Formula	Space group	Theory	Remark	Formation energy [eV atom⁻¹]	experimental value
TaCrIr6	No. 123	LDA	doubtful: it includes the strain energy of another functional's geometry	-0.40	-
La2Ni4GaAl3	P-4m2	mBEEF	-	-0.58	-
SbAsTe3	No. 12	optB86b-vdW	-	-0.05	-
Cd4Zn2S3Te3	No. 156	r²SCAN	-	-0.68	-
HgZnSSe	P63mc	HSE06	-	-0.55	-
1T-MoSe2	-	PET-OMAD-S (machine-learned potential)	-	-0.50	MoSe2 (P63/mmc): formation enthalpy = -234.2 kJ/mol (powder, 298.15 K, fluorine-combustion calorimetry)
BeZn2SeTe2	No. 44	HSE06	-	-0.63	-
Cu2HgSnS2Te2	No. 5	PET-OMat-S (machine-learned potential)	-	-0.22	-